DFT results

Compound & Symmetry & System & experimental value & Method & Remark & Result \\
\hline
In2MnF4 & I4/mmm & - & - & DFT (PBEsol) & - & enthalpy of formation -1.83 eV atom⁻¹ \\
La4InSnGe4 & P4/m & - & - & DFT (PBE) & - & bulk elastic modulus 59 GPa \\
Mo2P3F3 & Cmmm & - & - & DFT (PBE) & - & frequency of the lowest Γ-point optical mode (negative values denote imaginary frequencies) -81.56 cm^-1 \\
titanium orthosilicate & Cmmm & - & - & DFT (PBE) & - & G_VRH 144.7 GPa; Hill Young's modulus E_H 360.1 GPa \\
O3-NaCoO2 & R-3m & +3% uniaxial strain along [1-100] & - & DFT (PBEsol) & doubtful & total (electronic + ionic) dielectric constant 11.5 \\
Ti3Se4 & C2/m & - & - & DFT (PBEsol) & - & atomic volume 18.7 Å^3/atom \\
FeCl2 & C2/m & +3% biaxial strain in the (001) plane, other dimensions held & unstrained FeCl2 (R-3m): saturation moment per atom = 1.467 μB (single crystal, in a saturating field, 4.2 K, saturation magnetisation above the metamagnetic transition) & rev-vdW-DF2 & not the ground state & magnetization M 0.00 μ_B/atom \\
ScB3N4 & Imm2 & - & - & DFT (LDA) & - & enthalpy of formation -0.95 eV atom⁻¹ \\
zirconium(III) nitride & Fm-3m & on the lattice of TiN & - & DFT (r2SCAN) & - & average nearest-neighbor distance ⟨d_NN⟩ 2.120 Å; average Zr-site bond length (6 nearest neighbors) 2.120 Å \\
metallic silver & Fm-3m & - & - & rSCAN & - & mean Fermi speed 14.67 10⁵ m/s \\
In8Te3Se3S2 & P3m1 & +3% shear strain between [1-100] and [0001] & - & PBEsol+D3 & doubtful: the gap is so narrow that the bands may be crossed or inverted & calculated E_gap 0.02 eV \\
CdSb2 & Pna21 & - & - & DFT (PBEsol) & - & calculated E_gap 0.62 eV \\